First-principles data

Ca2(BO3)Cl (space group P21/c), electrons; HSE06+SOC; S at carrier concentration 1e+18 cm⁻³ and T = 600 K -490 μV K⁻¹; S at carrier concentration 1e+19 cm⁻³ and T = 600 K -295 μV K⁻¹; S at carrier concentration 1e+20 cm⁻³ and T = 600 K -127 μV K⁻¹
C12H8MnN2O4 (space group C2/c); r²SCAN+rVV10; F_vib(50 K) 189 meV/atom; F_vib(100 K) 188 meV/atom; F_vib(200 K) 182 meV/atom; F_vib(298 K) 173 meV/atom; F_vib(600 K) 123 meV/atom; F_vib(1000 K) 18 meV/atom
cesium copper hafnium fluoride Cs2Cu3HfF12 (space group R-3m); r2SCAN; average volume per atom 16.8 A^3/atom
cubic SnO2 (space group Pa-3); HSE06; electronic contribution to the dielectric constant 4.45; n 2.11; n_max − n_min 0.000; below-gap reflectance 0.127; α_e 4.24 Å³ per formula unit; vs experiment: SnO2 (P42/mnm): electronic permittivity 4.05 (average over crystal directions), refractive index 2 (mean index); SnO2 (cassiterite (rutile), P42/mnm): size of the birefringence 0.097 (at 589 nm)
scandium zinc oxide Sc3ZnO (space group Cmcm); r2SCAN; electron-phonon coupling strength 0.22; partial λ of the lowest three phonon branches relative to λ_tot 27 %; critical temperature for superconductivity 0.00 K; anisotropic T_c 0.00 K; electronic specific heat coefficient γ including electron-phonon enhancement 5.9 mJ/(K² mol of formula units); sum of the spin-up and spin-down DOS at the Fermi energy 0.41 per eV per atom
orthorhombic CoNdO3 (space group Pnma), 600 K; r²SCAN+U; cutoff frequency for 50% of the phonon heat transport in 100 nm grains 73 cm^-1; cutoff frequency for 90% of the phonon heat transport in 100 nm grains 356 cm^-1
lanthanum molybdenum oxide La6MoO12 (space group R-3), 300 K; r2SCAN; cubic anharmonicity of the forces at classical thermal amplitudes as a percentage of the harmonic term 15; four-phonon scattering as a percentage of all scattering of heat-carrying phonons 6; wave-like tunneling share of κ_L in percent 14
Bi2GeSe4 (space group R-3m); r²SCAN+SOC (remark: The undoped crystal's own electrons and holes change the coefficient by 10 μV/K or more up to 10¹⁹ per cm³ at 600 K and up to 10²⁰ at 900 K, and the second set's often at heavier doping and lower temperature too. Those values hang on the gap, and on giving electrons and holes the same relaxation time. r2SCAN usually makes a gap too narrow. HSE06 gives these bands a gap of 0.33 eV); intrinsic σ/τ along the a axis at 300 K 0.016 ×10¹⁸ per Ω m s; intrinsic σ/τ along the a axis at 600 K 0.45 ×10¹⁸ per Ω m s; intrinsic σ/τ along the a axis at 900 K 1.9 ×10¹⁸ per Ω m s; σ_c/τ (undoped, 300 K) 0.0042 ×10¹⁸ per Ω m s; σ_c/τ (undoped, 600 K) 0.15 ×10¹⁸ per Ω m s; σ_c/τ (undoped, 900 K) 0.72 ×10¹⁸ per Ω m s
praseodymium nickel germanide Pr3Ni4Ge4 (space group Immm); r2SCAN; electron-phonon resistivity at 300 K 53.0 μΩ cm
fluorite-type RaF2, negative charge carriers (e⁻); r²SCAN+SOC; S at carrier concentration 1e+18 cm⁻³ and T = 900 K -529 μV K⁻¹; S at carrier concentration 1e+19 cm⁻³ and T = 900 K -332 μV K⁻¹; S at carrier concentration 1e+20 cm⁻³ and T = 900 K -151 μV K⁻¹
hafnium titanium tin oxide HfTiSnO6 (space group P42nm); r2SCAN; average phonon frequency of the Hf atoms 148 cm^-1; average phonon frequency of the Ti atoms 295 cm^-1; average phonon frequency of the Sn atoms 208 cm^-1; average phonon frequency of the O atoms 446 cm^-1
intermetallic HfAuIn (space group F-43m); r2SCAN; temperature coefficient of the conduction band edge at 300 K (fixed lattice) -0.10 meV/K; zero-point renormalization of the conduction band minimum at fixed lattice parameters -10 meV; phonon-induced CBM shift at T = 300 K in a fixed cell -34 meV
KOH (space group P21/c); r2SCAN; electronic contribution to the dielectric constant 2.37; ionic part of the relative permittivity 5.40; n 1.54; n_max − n_min 0.015; below-gap reflectance 0.045; α_e 3.04 Å³ per formula unit; vs experiment: KOH (orthorhombic): refractive index 1.497 (at 589 nm, greatest principal value)
samarium molybdenum oxide Sm2MoO6 (space group C2/c), 600 K; r2SCAN; cutoff frequency for 50% of the phonon heat transport in 100 nm grains 56 cm^-1; cutoff frequency for 90% of the phonon heat transport in 100 nm grains 319 cm^-1
scheelite-type MoCaO4 (space group I41/a), hole carriers; HSE06+SOC; maximum S²σ/τ at 300 K 23 ×10¹⁰ W/(m K² s); maximum S²σ/τ at 600 K 34 ×10¹⁰ W/(m K² s); maximum S²σ/τ at 900 K 36 ×10¹⁰ W/(m K² s)
calcium iron oxide CaFe4O6 (space group Cmcm); r²SCAN+U; √⟨u²⟩ per Cartesian component for Ca at 298 K 0.080 Å; √⟨u²⟩ per Cartesian component for Fe at 298 K 0.071 Å; √⟨u²⟩ per Cartesian component for O at 298 K 0.077 Å
Al2SrSi2O8 (space group C2/c); r2SCAN; √⟨u²⟩ per Cartesian component for Sr at 298 K 0.112 Å; √⟨u²⟩ per Cartesian component for Al at 298 K 0.080 Å; √⟨u²⟩ per Cartesian component for Si at 298 K 0.079 Å; √⟨u²⟩ per Cartesian component for O at 298 K 0.107 Å
SnAg2TeS2 (space group Cmc21); r²SCAN+rVV10 and r²SCAN; largest longitudinal piezoelectric stress constant 0.24 C/m²; maximum d_33 over all directions 9.0 pC/N; highest shear-mode piezoelectric charge coefficient 17.0 pC/N; magnitude of d_h 2.8 pC/N; highest longitudinal piezoelectric coefficient g 74.6 mV m/N; max. coupling kt² 0.6 %
SrZn2WN4 (space group I-42m), at 600 K; r2SCAN; cutoff frequency for 50% of the phonon heat transport in 100 nm grains 70 cm^-1; cutoff frequency for 90% of the phonon heat transport in 100 nm grains 162 cm^-1
CrPdSbO6 (space group P42nm); r²SCAN+U; averaged Pd self-IFC 596 N/m; averaged Cr self-IFC 349 N/m; averaged Sb self-IFC 533 N/m; averaged O self-IFC 262 N/m
Rh2VSn (space group I4/mmm); r2SCAN; F_vib(50 K) 30 meV/atom; F_vib(100 K) 26 meV/atom; F_vib(200 K) 7 meV/atom; F_vib(298 K) -23 meV/atom; F_vib(600 K) -157 meV/atom; F_vib(1000 K) -395 meV/atom
SnGeS3 (space group P21/c); r²SCAN+rVV10; F_vib(50 K) 36 meV/atom; F_vib(100 K) 32 meV/atom; F_vib(200 K) 12 meV/atom; F_vib(298 K) -18 meV/atom; F_vib(600 K) -150 meV/atom; F_vib(1000 K) -384 meV/atom
NH4VO3 (space group Pbcm); r²SCAN+rVV10; minimum N–H interatomic distance 1.02 Å; minimum V–O interatomic distance 1.63 Å
calcium silver silicide Ca2AgSi3 (space group Fmmm); HSE06+SOC; intrinsic carrier concentration at 300 K 7.7e+20 per cm³; intrinsic carrier concentration at 600 K 7.8e+20 per cm³; intrinsic carrier concentration at 900 K 8.1e+20 per cm³
intermetallic TiRhSn (space group Cm); r2SCAN (remark: signs depend on the cell's orientation); electro-optic tensor element r11 1.02 pm/V; electro-optic tensor element r53 0.42 pm/V; electro-optic tensor element r62 0.32 pm/V; electro-optic tensor element r13 -0.07 pm/V
C16H8Cl2Cu2N4O2 (space group P-1), hole carriers; r²SCAN+SOC (remark: The undoped crystal's own electrons and holes change the coefficient by 10 μV/K or more up to 10¹⁹ per cm³ at 300 K, up to 10²⁰ at 600 K and up to 10²¹ at 900 K, and the second set's often at heavier doping and lower temperature too. Those values hang on the gap, and on giving electrons and holes the same relaxation time. r2SCAN usually makes a gap too narrow. HSE06 gives these bands a gap of 0.80 eV; The holes are so heavy that they may hop rather than move in bands, which the calculation assumes); maximum S²σ/τ at 300 K 5.0 ×10¹⁰ W/(m K² s); maximum S²σ/τ at 600 K 8.5 ×10¹⁰ W/(m K² s); maximum S²σ/τ at 900 K 9.9 ×10¹⁰ W/(m K² s)
magnesium niobium molybdenum oxide Mg2NbMoO6 (space group R3), 600 K; r²SCAN+U; median mean free path of heat-carrying phonons 20 nm; κ-weighted median phonon speed 3.9 km s⁻¹; median lifetime of the phonons responsible for heat conduction 4.1 ps
Sc3AlO6 (space group Cmc21), at 300 K; r2SCAN; lattice contribution to the thermal conductivity along a within one grain of size 100 nm 3.8 W/m-K; single-grain lattice thermal conductivity κ_l (b axis, 100 nm grain) 2.8 W/m-K; intragrain lattice thermal conductivity along c for a grain size of 100 nm 4.6 W/m-K
BaBiO4B (space group Pnma), negative charge carriers (e⁻); r²SCAN+SOC; S at carrier concentration 1e+18 cm⁻³ and T = 900 K -767 μV K⁻¹; S at carrier concentration 1e+19 cm⁻³ and T = 900 K -569 μV K⁻¹; S at carrier concentration 1e+20 cm⁻³ and T = 900 K -372 μV K⁻¹; S at carrier concentration 1e+21 cm⁻³ and T = 900 K -183 μV K⁻¹
RuPS (space group P21/c), hole carriers; HSE06+SOC; S at carrier concentration 1e+18 cm⁻³ and T = 600 K 647 μV K⁻¹; S at carrier concentration 1e+19 cm⁻³ and T = 600 K 450 μV K⁻¹; S at carrier concentration 1e+20 cm⁻³ and T = 600 K 262 μV K⁻¹; S at carrier concentration 1e+21 cm⁻³ and T = 600 K 124 μV K⁻¹
VSrHO2 (space group P4/mmm); r²SCAN and HSE06; electronic contribution to the dielectric constant 4.99; ionic part of the relative permittivity 15.8; n 2.23; n_max − n_min 0.018; below-gap reflectance 0.145; α_e 7.70 Å³ per formula unit
Sb2Se3 (space group C2/m); r²SCAN+rVV10; pressure shift rate of the highest-frequency vibrational mode 0.3 cm-1/GPa; Grueneisen coefficient of the highest-lying vibrational mode 0.03; lowest Grüneisen parameter among modes from 50 cm-1 upward -0.17; modulus of volume elasticity 26 GPa; vs experiment: Sb2Se3 (Pnma): bulk modulus 32.7 GPa (powder, pressure-volume equation of state)